Simulation summary

InGaSb₂Se₂ (Pm); r2SCAN+D4; V/N: 31.6 Å³/atom
MgCdSSe (R3m), biaxially strained by -2.25% in the (0001) plane; PET-OMAD-S (machine-learned potential); V/N: 24.7 Å³/atom
Sc₂ZrO (Cmmm); HISS; V/N: 17.7 Å³/atom
Ti₃RePd₂ (P4/mmm); HISS; V/N: 15.4 Å³/atom
Cu2Se (C2/m); r2SCAN+D3(BJ); V/N: 15.9 Å³/atom [measured: Cu2Se (F-43m): volume = 16.60 Å³/atom (diffraction)]
rock salt zirconium carbide (Fm-3m); MS-B86bl; V/N: 13.1 Å³/atom [measured: volume = 12.98 Å³/atom (298 K, diffraction)]
Cd₈S₆SeTe (R3m), uniaxial strain ∥ [0001]: -1%; DFT-PBEsol; V/N: 26.1 Å³/atom
YAu2Al (Fm-3m); DFT-r2SCAN; V/N: 19.6 Å³/atom
TaIr (Pnma); rev-vdW-DF2; V/N: 16.2 Å³/atom [measured: TaIr (Pmma): volume = 15.47 Å³/atom (diffraction)]
Ga₆P₂As₃Sb (P-4m2); DFT-HSE06; V/N: 23.0 Å³/atom
Cd₂PtO₄ (Pbam); optB86b-vdW; V/N: 12.5 Å³/atom
Cs₄Cu₃Ag (Pmm2), biaxially strained by +2% in the (001) plane; DFT-PBEsol; V/N: 37.9 Å³/atom
VPd₂Ni₂ (C2/m); DFT-r2SCAN; V/N: 12.7 Å³/atom
MgTlF3 (Pm-3m), at 4 GPa; DFT (LDA); V/N: 12.3 Å³/atom
Bi₂Pd (C2/m); PET-MAD-S 1.6 (machine-learned potential); V/N: 25.8 Å³/atom [measured: Bi2Pd (I4/mmm): volume = 24.46 Å³/atom (diffraction)]
Mg₂PtAg (Fm-3m); MACE-MPA-0 (machine-learned potential); V/N: 17.0 Å³/atom
CdZn2STe2 (C222); PET-OMAD-S (machine-learned potential); V/N: 24.0 Å³/atom
Ca2SeF2 (P-3m1); DFT-PBEsol; V/N: 18.0 Å³/atom
Ta₃W₂Mo (P3m1); EAM (force field); V/N: 16.8 Å³/atom
TiZrTa₂Ge₂ (I4mm); DFT-r2SCAN; V/N: 17.9 Å³/atom
ZrPd₂P₂ (P-3m1); AM05; V/N: 16.1 Å³/atom
MgB (R-3m); PET-OMAD-S (machine-learned potential); V/N: 12.4 Å³/atom
Sc₃Mn₂Pd (P4/mmm); DFT-r2SCAN; V/N: 18.7 Å³/atom
Li₃TaO₄ (lithium orthotantalate) (C2/m); DFT (LDA); V/N: 8.9 Å³/atom [measured: Li3TaO4 (C2/c): volume = 9.39 Å³/atom (diffraction)]